{"compound": "Pb7Fe7F34", "space_group": "P-1", "method": "r2SCAN+U", "remark": "the magnetic order is undecided", "maximum atomic magnetic moment μ_max [μB]": 4.05, "spontaneous magnetization [T]": 0.10, "FM stabilisation energy against the most favourable competing order [meV per magnetic atom]": -30}
{"compound": "TiVF6", "space_group": "R-3", "method": "r2SCAN+U", "maximum atomic magnetic moment μ_max [μB]": 2.11, "spontaneous magnetization [T]": 0.32, "FM stabilisation energy against the most favourable competing order [meV per magnetic atom]": 9}
{"compound": "Na4MoFe2As4", "space_group": "P-42m", "method": "r2SCAN+rVV10", "maximum atomic magnetic moment μ_max [μB]": 2.80, "spontaneous magnetization [T]": 0.00, "FM stabilisation energy against the most favourable competing order [meV per magnetic atom]": -85.4}
{"compound": "CoNiSi", "space_group": "P63/mmc", "method": "DFT-r2SCAN", "maximum atomic magnetic moment μ_max [μB]": 0.92, "spontaneous magnetization [T]": 0.00, "magnitude of the spin polarisation of the Fermi-level density of states [%]": 0.0, "FM stabilisation energy against the most favourable competing order [meV per magnetic atom]": -21.1}
{"compound": "LiCrS2", "space_group": "P63mc", "expt.": "LiCrS2 (P-3m1): ordered moment = 2.26 μB (for Cr, powder neutron diffraction)", "method": "DFT-PBE", "maximum atomic magnetic moment μ_max [μB]": 2.56, "spontaneous magnetization [T]": 0.00, "FM stabilisation energy against the most favourable competing order [meV per magnetic atom]": -32}
{"compound": "TiPtBe2", "space_group": "Fm-3m", "method": "DFT-r2SCAN", "remark": "the magnetic order is undecided", "maximum atomic magnetic moment μ_max [μB]": 0.14, "spontaneous magnetization [T]": 0.04, "magnitude of the spin polarisation of the Fermi-level density of states [%]": 84, "FM stabilisation energy against the most favourable competing order [meV per magnetic atom]": 2.4}
{"compound": "Sr2MnReO6", "space_group": "I4/mmm", "expt.": "Sr2MnReO6 (double perovskite, P21/c): saturation moment per atom = 0.28 μB (4.2 K, at 5 T)", "method": "DFT-r2SCAN", "maximum atomic magnetic moment μ_max [μB]": 3.52, "spontaneous magnetization [T]": 0.28, "magnitude of the spin polarisation of the Fermi-level density of states [%]": 60, "FM stabilisation energy against the most favourable competing order [meV per magnetic atom]": 16}
{"compound": "Li2MoNF5", "space_group": "P-1", "method": "DFT-r2SCAN", "maximum atomic magnetic moment μ_max [μB]": 0.75, "spontaneous magnetization [T]": 0.00, "FM stabilisation energy against the most favourable competing order [meV per magnetic atom]": -62.5}
{"compound": "CuMnO2", "space_group": "C2/m", "expt.": "ordered moment = 3.03 μB (for Mn, roughly, at 4 K, by neutron diffraction, on a powder)", "method": "r2SCAN+rVV10", "maximum atomic magnetic moment μ_max [μB]": 3.25, "spontaneous magnetization [T]": 0.00, "FM stabilisation energy against the most favourable competing order [meV per magnetic atom]": -52}
{"compound": "Ac4Cu3IrO12", "space_group": "C2/m", "method": "DFT-r2SCAN", "maximum atomic magnetic moment μ_max [μB]": 0.81, "spontaneous magnetization [T]": 0.18, "magnitude of the spin polarisation of the Fermi-level density of states [%]": 99}
{"compound": "Na7Fe2O2F9", "space_group": "C2/m", "method": "r2SCAN+U", "maximum atomic magnetic moment μ_max [μB]": 3.94, "spontaneous magnetization [T]": 0.00, "FM stabilisation energy against the most favourable competing order [meV per magnetic atom]": -28}
{"compound": "La2Fe2Co12Pt3", "space_group": "R3m", "method": "DFT-r2SCAN", "maximum atomic magnetic moment μ_max [μB]": 3.01, "spontaneous magnetization [T]": 1.16, "magnitude of the spin polarisation of the Fermi-level density of states [%]": 66, "FM stabilisation energy against the most favourable competing order [meV per magnetic atom]": 74}